Calculated properties

crystal, space group, system, method, remark, result, measured
tetragonal SnO2, P4_2/nmc, -, PET-OMat-S (machine-learned potential), doubtful: the cell is unstable against strain in DFT, elastic constant C11 229.3 GPa; elastic constant C12 237.0 GPa; elastic constant C13 68.49 GPa; elastic constant C33 165.3 GPa; elastic constant C44 -23.90 GPa, -
trigonal PtPdSn2, P-3m1, -, PET-OMat-S (machine-learned potential), -, formation energy -0.6 eV/atom, -
hexagonal CdSe, -, -, WC, -, lowest optical phonon at the zone centre (negative if imaginary) 29.44 cm⁻¹, -
cubic HgSO4, F-43m, -, DFT-r2SCAN, -, volume 25 Å³/atom, HgSO4 (Pmn21): volume = 12.65 Å³/atom (diffraction)
tetragonal Sr2PbGeO6, P4/mmm, cell parameters taken from Sr2PbSnO6, revPBE, -, calculated band gap 0.0 eV, -
rhombohedral ScAlO3, R3c, -, DFT-PBEsol, -, volume 10 Å³/atom, "ScAlO3 (Pnma): volume = 9.30 Å³/atom (293 K, diffraction)"
CdMg3SeTe3, P4/mmm, -, DFT (LDA), doubtful, density of states within about 0.2 eV of the Fermi level 0.092 states/eV per atom, -
Ba2LaTaO6, R-3, -, DFT-PBEsol, -, lattice constant a 6.122 Å; lattice constant c 14.65 Å; density 7.232 g/cm³; mean distance to the nearest neighbour 2.171 Å, -
cubic BaSnO3, -, starting from the Amm2 structure, TPSS, doubtful: it includes the strain energy of another functional's geometry, formation energy -2.3 eV/atom, -
monoclinic Ti2MoFe, P2/m, +2% [001] uniaxial strain, DFT-PBE, -, net magnetic moment 0.1 μB/atom, -
FeGa3, P42/mnm, -1.2% biaxial strain in the (001) plane, DFT-r2SCAN, -, mean electron effective mass 0.89 m_e, -
hexagonal ScBN2, P-6m2, -, rev-vdW-DF2, -, density of states within about 0.2 eV of the Fermi level 0.454 states/eV per atom; mean Fermi velocity 1.790 10⁵ m/s, -
MoS2, -, "sheet, -0.5% uniaxial strain along a shortest lattice vector", non-SCC DFTB+LJ (tight binding), -, mean electron effective mass 0.59 m_e, -
hexagonal GeHfO4, P-6m2, -, DFT-r2SCAN, -, density 3.467 g/cm³; mean distance to the nearest neighbour 1.779 Å; lattice constant a 5.994 Å; lattice constant c 9.701 Å; mean distance from the Hf site to its 4 nearest neighbours 1.931 Å, -
Ruddlesden-Popper Sr2TiO4, -, -, SevenNet-0 (machine-learned potential), -, lowest optical phonon at the zone centre (negative if imaginary) 100.0 cm⁻¹, -
monoclinic Ta3Nb3C4N2, Pm, -, DFT-r2SCAN, -, density of states within about 0.4 eV of the Fermi level 0.398 states/eV per atom, -